Calculated properties

Compound & Symmetry & Case & Functional & Result & measured \\
\hline
Na2Mg(CO3)2 & R-3 & - & r2SCAN meta-GGA & isotropic shear modulus 41.5 GPa; isotropic Young's modulus 105 GPa; isotropic Poisson's ratio 0.270; elastic constant C11 186 GPa; elastic constant C12 49.2 GPa; elastic constant C13 34.0 GPa & - \\
C15 ZrMo2 & - & - & revTPSS & formation energy -0.1 eV/atom & formation enthalpy = -17.4 kJ/mol, or -0.06011 eV/atom (powder, high-temperature direct synthesis calorimetry) \\
D022 VNi3 & I4/mmm & - & HSEsol & magnetic moment 0.1 μB/atom & - \\
delta-AuSn & - & - & HSE06 hybrid DFT & formation energy -0.1 eV/atom & formation enthalpy = -30.5 kJ/mol (at 273 K, by metal solution calorimetry) \\
hcp Gd & P63/mmc & - & r2SCAN0 & magnetic moment 0.0 μB/atom & saturation moment per atom = 7.5 μB (printed per Gd atom) \\
cubic KNbO3 & - & - & B3LYP & calculated band gap 3.2 eV & - \\
Rb2In2(Te4O10)(TeO3)2 & P-1 & on the r2SCAN structure & r2SCANh & calculated least direct gap 4.30 eV & - \\
Ni2TiSn & Fm-3m & - & vdW-DF2 & formation energy -0.3 eV/atom & formation enthalpy = -187 kJ/mol (298 K, direct reaction calorimetry) \\
magnetite (Fe3O4) & Fd-3m & - & DFT-LDA & bulk modulus 159 GPa & bulk modulus = 180 GPa (magnetite, single crystal, isothermal, natural crystal, single-crystal X-ray diffraction) \\
IrSi3 & P63mc & - & SCAN & lattice constant a 4.715 Å; lattice constant c 6.287 Å & a = 4.35, c = 6.63 Å (hexagonal) \\
chalcopyrite-type ZnSiP2 & - & - & r2SCAN+D4 & elastic constant C33 151 GPa; elastic constant C44 78.5 GPa; elastic constant C66 76.3 GPa & - \\
ScNi2 & Fd-3m & on the r2SCAN structure & RPA & formation energy -0.5 eV/atom & formation enthalpy = -129 kJ/mol (powder, direct synthesis calorimetry) \\